DFT results

monoclinic Zr<sub>2</sub>TaTe<sub>6</sub> (space group C2/m) by r²SCAN+D4 → bulk modulus B 27 GPa
orthorhombic Ta<sub>2</sub>MoC<sub>3</sub> (space group Immm) by r²SCAN → bulk modulus B 339 GPa
BaCu2SnS4 (space group P3121), (10-14) surface by r²SCAN → surface energy 0.51 J m-2
orthorhombic Cr<sub>3</sub>Ir<sub>5</sub> (space group Amm2) by r²SCAN → average volume per atom 13.7 Å^3/atom
FeIr5 (space group Cmmm) by r²SCAN → E<sub>f</sub> -0.06 eV atom⁻¹
Zn3As2 (space group P42/nmc) by r²SCAN → E<sub>f</sub> -0.22 eV atom⁻¹; vs observed: formation enthalpy -136 kJ/mol
monoclinic Sr<sub>2</sub>Si<sub>3</sub> (space group P2<sub>1</sub>/m) by r²SCAN → γ (most stable face and termination) 0.47 J m-2, work function of the most stable termination of the lowest-energy surface 1.64 eV
monoclinic ZnCo<sub>16</sub>Ge<sub>7</sub>O<sub>32</sub> (space group Cm) by HSE06 → average volume per atom 10.3 Å^3/atom
orthorhombic HgZn<sub>2</sub>Te<sub>3</sub> (space group Cmc2<sub>1</sub>) by the study of doping limits (r²SCAN+rVV10, against HSE06's band edges) → n-type doping limit below the conduction band minimum 0.36 eV, VBM-referenced Fermi energy at the hole-doping limit -0.47 eV
tetragonal Pr<sub>3</sub>Si<sub>6</sub>N<sub>11</sub> (space group P4bm), (110)-oriented surface by band alignment in G0W0 (on r²SCAN's bands) (remark: 4f levels left out) → G0W0 ionization potential 4.57 eV, depth of the G0W0 quasiparticle conduction band edge below the vacuum level -0.13 eV
tetragonal Mg<sub>8</sub>Ag<sub>4</sub>Cd (space group I4/mmm) by r²SCAN → net magnetic moment μ 0.00 Bohr magnetons per atom
tetragonal Ni<sub>4</sub>FeS<sub>4</sub> (space group P4mm) by r²SCAN → max. atomic moment 3.02 μ_B, μ_0M_s 0.00 T, spin polarization ratio at the Fermi energy (absolute value) 0.00 %, energy of the lowest non-ferromagnetic order relative to the ferromagnetic state -11 meV per magnetic atom
cubic CsCu<sub>3</sub>Te<sub>3</sub> (space group Pm-3n) by r²SCAN → average volume per atom 27.6 Å^3/atom
hexagonal ZrOs<sub>2</sub> (space group P6<sub>3</sub>/mmc), (11-22)-oriented surface by r²SCAN → vacuum work function 4.39 eV
monoclinic NaSr<sub>2</sub>AlP<sub>3</sub> (space group C2/m) by HSE06 → calculated smallest valence-to-conduction band separation at the same k-point 0.97 eV, bandgap calculated with spin–orbit coupling (SOC) 0.97 eV
tetragonal Pd<sub>2</sub>Au (space group I4/mmm) by r²SCAN → average volume per atom 15.8 Å^3/atom
monoclinic Ta<sub>4</sub>Nb<sub>2</sub>C<sub>5</sub> (space group C2/m) by PBEsol → density 12.37 g/cm³, energy relative to competing phases 4 meV atom⁻¹, Fermi-level density of states 0.34 per eV per atom
tetragonal Ho<sub>2</sub>CuSb<sub>4</sub> (space group P-4m2) by r²SCAN+rVV10 → average volume per atom 24.5 Å^3/atom
tetragonal thorium dicarbide (ThC<sub>2</sub>) (space group I4/mmm) by r²SCAN+rVV10 → average volume per atom 15.3 Å^3/atom; vs observed: ThC2 (C2/c): volume 14.69 Å³/atom (diffraction)
Sr2WO5 (space group Pnma) by r²SCAN → depth of the in-gap state of the self-trapped hole 2.45 eV, self-trapping energy for holes 1.02 eV
Pm2InTe (space group Cmcm) by r²SCAN (remark: 4f moments left out) → net magnetic moment μ 0.00 Bohr magnetons per atom
orthorhombic Ag<sub>2</sub>HgGeSeS<sub>3</sub> (space group Pmn2<sub>1</sub>) by r²SCAN+rVV10 → E<sub>f</sub> -0.26 eV atom⁻¹
LiCuTa2O6 (space group R3), (02-21) face by r²SCAN → surface energy 1.09 J m-2
cubic V<sub>7</sub>Ge (space group Pm-3) by r²SCAN → E<sub>f</sub> -0.20 eV atom⁻¹
monoclinic NaGaP (space group C2/m) by PBEsol → net magnetic moment μ 0.00 Bohr magnetons per atom
K3BiAs6Se12 (space group P-3) by r²SCAN+rVV10 → density 4.56 g/cm³, energy relative to competing phases -14 meV atom⁻¹, cohesive energy (E<sub>coh</sub>) 3.05 eV atom⁻¹
Ca2Cl3F (space group Ibam) by r²SCAN+rVV10 → net magnetic moment μ 0.00 Bohr magnetons per atom
orthorhombic HfZr<sub>2</sub>N (space group Cmc2<sub>1</sub>) by r²SCAN → density 8.69 g/cm³, energy relative to competing phases 16 meV atom⁻¹, cohesive energy (E<sub>coh</sub>) 6.66 eV atom⁻¹, Fermi-level density of states 0.61 per eV per atom
hexagonal terbium manganite by r²SCAN → bulk modulus B 168 GPa; vs observed: TbMnO3 (orthorhombic, Pnma): bulk modulus 188 GPa (298 K, Birch-Murnaghan fit, K0' free, high-pressure synchrotron XRD)
trigonal Tl<sub>2</sub>SnAs<sub>2</sub>O<sub>6</sub> (space group P-3m1) by HSE06 → calculated smallest valence-to-conduction band separation at the same k-point 3.44 eV
ErCu4Ag (space group F-43m), (111) face by r²SCAN+rVV10 → surface energy 1.82 J m-2
AgCd3InS5 (space group P1) by HSE06 → calculated smallest valence-to-conduction band separation at the same k-point 1.84 eV, bandgap calculated with spin–orbit coupling (SOC) 1.83 eV